Calculated properties

With r²SCAN, we obtain for a neutral fluorine vacancy in cubic K2SiF6 in Fm-3m (36-atom host supercell) an average displacement of first-nearest-neighbor atoms away from the defect site of -0.057 Å and a largest displacement of a host atom of 0.057 Å.

With r²SCAN, we obtain for the β-KBiS2 (11-20) surface (12.3 Å thick film) a CBM depth below vacuum of 2.37 eV.

With GGA-PBE, we obtain for the Ni-In compound Ni2In3 in P-3m1 an a-axis lattice constant of 4.432 Å, a cell length c of 5.371 Å, a ρ of 8.395 g/cm³, a nearest-neighbor distance averaged over all atoms of 2.661 Å and a shortest nearest-neighbor distance of 2.659 Å. Measurements on it find a = 4.39 Å (experimental value quoted from a crystallographic compilation).

With GGA-PBE, we obtain for the Si2CGe (100) surface in Pmn2_1 (4.9 Å thick film) (remark: doubtful: it includes the strain energy of another functional's geometry) a surface energy σ of 0.93 J m-2.